We ran PBEsol on the Li2CuO2 (010) surface (Immm, #71) (5.5 Å thin film) and found that its WF is 3.29 eV.
When the ordered Sc0.5Al0.5N (010) surface (Pna2_1, #33) (10.3 Å thin film) is calculated with r2SCAN+rVV10, the surface energy is 2.09 J/m^2.
When the point defect Al_Si (next to 4 C) in SiC (Pmma, #51) (site fraction 1/16) is calculated with PET-OMat-S (machine-learned potential), the substitution energy is -0.03 eV.
When M'-type YTaO4 is calculated with PBE (remark: doubtful: it includes the strain energy of another functional's geometry), the formation energy per atom is -3.23 eV atom⁻¹. In experiments on it, the formation enthalpy is -2067 kJ/mol (M' monoclinic, powder, 298 K, oxide melt solution calorimetry with literature oxide enthalpies).
When ordered SnS1.25Se0.75 (P3m1, #156) is calculated with PBE+D3(BJ), the cell length a is 3.729 Å and the lattice parameter c is 23.64 Å.
When MoTaV2O8 (Cm, #8) is calculated with AM05+U, the maximum local spin moment is 1.863 μB.
We ran PBE on the point defect N_O in Li2PdO2 (Immm, #71) (6.25% N-doped) and found that its net μ_spin per cell is 1 μB and its maximum local spin moment is 0.369 μB.
We ran GLLB-SC on the (110) surface of orthorhombic tridymite (SiO2) (C222_1, #20) (8.7 Å thin film) and found that its theoretical minimum vertical band gap is 9.333 eV. Measurements on bulk SiO2 (P42/mnm) find an optical gap of 8.75 eV (single crystal, 290 K, optical absorption threshold).
We ran HSE06 on SnGeSSe (Pm, #6) and found that its theoretical largest gap near EF is 1.140 eV and its theoretical E_gap (HOMO-LUMO) is 1.140 eV.
We ran PBEsol on the VTaO4 (010) surface (Cmmm, #65) (13.3 Å thin film) and found that its surface energy is 0.60 J/m^2.
We ran PBEsol on a sheet of Sn3S2Te2Se2 and found that its orientationally averaged effective hole mass (harmonic average) is 0.422 m0.
We ran PBE on CaMg (R-3m) and found that its volume is 32.9 A^3/atom.